According to HSE06, AgZn₂AlTe₄ in I4̄2m, #121 has a computed Eg of 2.0 eV.
At the rVV10 level, C₈H₁₀N₂ in P2₁/c, #14 (at 6 GPa) (remark: doubtful: the cell isn't fully relaxed) shows an average volume per atom of 7 Å^3/atom. When C8H10N2 (P21/c) at ambient pressure is measured, the volume is 9.35 Å³/atom (295 K, diffraction).
At the LAK level, PuRh₃ in Pm3̄m, #221 (+2% biaxial strain in the (110) plane) shows an electronic DOS in a window of about ±0.2 eV centered on the Fermi energy of 4.210 states/eV per atom and a mean Fermi velocity ⟨vF⟩ of 1.047 10⁵ m/s.
According to LDA, Zn8SeTe7 in Pmm2 has an onset energy of strong light absorption (abs. coeff. 10/μm) of 2.241 eV, a reflectivity R(λ = 589 nm) of 32.82 %, a RI at 589 nm of 3.650 and a RI at 193 nm of 1.343.
According to r2SCAN, CdAlSbS in R3m, #160 has an effective mass of electrons of 0.16 m_0.
According to PBEsol, B₅AlN₄P₂ in R3, #146 has a computed min. direct gap of 2.422 eV.
At the PBEsol level, Rh₄Ir in R3̄m, #166 (remark: without LO-TO splitting) shows a highest-frequency Γ mode without LO–TO splitting of 243 1/cm.
At the PET-OMat-S (machine-learned potential) level, Ta5C3P2 in R-3m (-1.5% uniaxial strain along [0001]) shows a strain energy per atom of 2.010 meV/atom and a uniaxial stress (tension positive) of -3.484 GPa.
According to WC, MgCd₂Hg₂Se₅ in I4̄m2, #119 (remark: doubtful: the gap is so narrow that the bands may be inverted) has an effective mass of electrons of 0.03 m_0.
At the HSE06 level, Ba3CaTe4 in P4/mmm shows a bulk elastic modulus of 32 GPa.
At the optPBE-vdW level, AuGa in P2₁/m, #11 (remark: doubtful: it relaxed to a cell whose proportions differ from the given one's by over 8%) shows a formation enthalpy of -0.2 eV/atom.
At the HSEsol level, SrLaAgSe₃ in C2/m, #12 (-0.75% biaxial strain in the (010) plane) shows a computed Eg of 1.7 eV.
At the r2SCAN level, Cu₂HgSnS₂Se₂ in Ama2, #40 shows a ρ_calc of 6.048 g cm⁻³, an average nearest-neighbour interatomic distance of 2.393 angstrom, a cell length a of 7.912 angstrom, a lattice parameter b of 8.105 angstrom and a c of 11.45 angstrom.
At the PBEsol level, Ba₄SbTe₂F in I4/mmm, #139 shows an average volume per atom of 39 Å^3/atom.
At the MACE-MPA-0 (machine-learned potential) level, PbBi₃O₇ in C222₁, #20 (remark: without LO-TO splitting) shows a highest-frequency Γ mode without LO–TO splitting of 626 1/cm.
According to MACE-MPA-0 (machine-learned potential), NaLiSn₂Cl₆ in R3, #146 has a bulk elastic modulus of 7 GPa.